Simulation summary

| Compound | Symmetry | Case | experiment | Theory | Volume [Å³ per atom] |
|---|---|---|---|---|---|
| orthorhombic Pt3CuNi4 intermetallic | Pmm2 | - | - | DFT (PBEsol) | 12.4 |
| tetragonal K2HgGeSe4 | I-42m | - | - | r2SCAN meta-GGA | 28.1 |
| orthorhombic TaS2 (tantalum sulfide) | Fmm2 | - | TaS2 (P63/mmc): volume = 19.18 Å³/atom (diffraction) | rev-vdW-DF2 | 19.6 |
| tetragonal Rb2GeBr2I2 | I4/mmm | - | - | LAK | 40.3 |
| tetragonal Sc2Rh4Ag2B (scandium rhodium silver boride) | I4/mmm | - | - | r2SCAN meta-GGA | 14.8 |
| monoclinic Ti4CoNi3Si4 (titanium cobalt nickel silicide) | Pm | -1.5% uniaxial strain along [010] | - | r2SCAN meta-GGA | 12.9 |
| orthorhombic Ga2GeS5 | Cmcm | - | - | DFT (PBEsol) | 24.4 |
| MnGa2Al6 | P-62m | -1% uniaxial strain along [0001] | - | mBEEF | 15.3 |